CrB-type LuGa was studied in r2SCAN meta-GGA, where its volume equals 22.0 Å^3/atom. BPSe4 (space group I222) was studied in r2SCAN+rVV10, where its volume equals 25.0 Å^3/atom. Within r2SCAN meta-GGA, Mg5Pt6Zn (space group Immm) is found to have a volume of 15.2 Å^3/atom. Ti4PN2S (space group P-6m2) was studied in r2SCAN meta-GGA, where its volume equals 12.1 Å^3/atom. Within r2SCAN+rVV10, C10H8Cl4N2Zn (space group P-1) is found to have a volume of 12.7 Å^3/atom. Within r2SCAN+rVV10, Ba2ZnZrSe5 (space group Cmc2_1) is found to have a volume of 27.8 Å^3/atom. Within r2SCAN meta-GGA, Zr4AuGaC2 (space group P-6m2) is found to have a volume of 17.0 Å^3/atom. Within r2SCAN meta-GGA, Mn5SiC (space group Cmcm) is found to have a volume of 11.2 Å^3/atom. In the lab, Mn5SiC (Cmc21) shows a volume of 11.16 Å³/atom (diffraction).